DFT results

1. rhombohedral TlInK<sub>2</sub>I<sub>6</sub> (R3, #146): DFT (r2SCAN) hole effective mass (harmonic mean over directions) 1.133 mₑ
2. tetragonal AuNbTi (P4/nmm, #129), +2.4% uniaxial strain along [100]: DFT-PBEsol cell volume per atom 17 Å³/atom
3. PbGeTe4 (I422): PET-MAD-S 1.6 (machine-learned potential) cell volume per atom 31 Å³/atom
4. tetragonal Al<sub>4</sub>In<sub>2</sub>Ag<sub>3</sub>Li<sub>3</sub>Se<sub>12</sub> (I-4, #82): DFT (r2SCAN) (remark: doubtful) hole effective mass (harmonic mean over directions) 1.480 mₑ
5. NiPt3Cu8 (P-3m1): DFT-PBEsol cell volume per atom 12 Å³/atom
6. orthorhombic Pd<sub>3</sub>MoTi<sub>2</sub>Ge<sub>3</sub> (Amm2, #38): DFT (LDA) E<sub>f</sub> -0.6 eV/atom
7. rhombohedral CuLaSe<sub>2</sub> (R-3m, #166): DFT (LDA) cell volume per atom 32 Å³/atom [experiment: CuLaSe2 (P21/c): volume = 23.06 Å³/atom (diffraction)]
8. open-framework Si (Si24): DFT-PBEsol cell volume per atom 22 Å³/atom [experiment: Si (Fd-3m): volume = 20.02 Å³/atom (diffraction)]
9. orthorhombic Sc<sub>2</sub>BaS<sub>2</sub>Se<sub>2</sub> (Cccm, #66): MACE-MPA-0 (machine-learned potential) B<sub>0</sub> 28 GPa
10. cubic BTaO<sub>4</sub> (F-43m, #216): LDA+U (remark: without LO-TO splitting) top zone-centre optical mode 1187 cm⁻¹
11. Cs4H4TeSSe2 (Cm, no. 8): DFT (LDA) (remark: doubtful: it includes the strain energy of another functional's geometry) formation energy referenced to the P1 phases of Cs<sub>2</sub>H<sub>2</sub>SSe and Cs<sub>2</sub>H<sub>2</sub>TeSe 0.763 meV atom⁻¹
12. beta-Y2NCl3 (C2/m): DFT (r2SCAN) E<sub>f</sub> -2.5 eV/atom
13. orthorhombic SnIr<sub>3</sub>Ti<sub>3</sub>Li<sub>3</sub>Si<sub>2</sub> (Imm2, #44), +0.75% biaxial strain in the (100) plane: DFT (r2SCAN) cell volume per atom 14 Å³/atom
14. orthorhombic Cd<sub>5</sub>MgTe<sub>6</sub> (C222, #21): AM05 cell volume per atom 34 Å³/atom
15. rhombohedral BaRaSe<sub>2</sub> (R-3m, #166): DFT (r2SCAN) lowest ω<sub>opt</sub>(Γ) (< 0 if imaginary) 62.22 cm⁻¹, orientationally averaged electronic relative permittivity ε<sub>r</sub>,∞ 4.683, orientationally averaged refractive index in the long-wavelength limit 2.164, optical anisotropy Δn (n<sub>e</sub> − n<sub>o</sub>) 0.001
16. tetragonal Ni<sub>2</sub>YCa (P4/mmm, #123): PET-OMat-S (machine-learned potential) single-crystal elastic constant C44 21.73 GPa, Poisson's ratio (Voigt–Reuss–Hill average) 0.302, polycrystalline longitudinal sound velocity 4.287 km/s, transverse acoustic velocity v<sub>T</sub> in polycrystalline form 2.285 km/s, Debye temperature derived from elastic moduli 280.5 K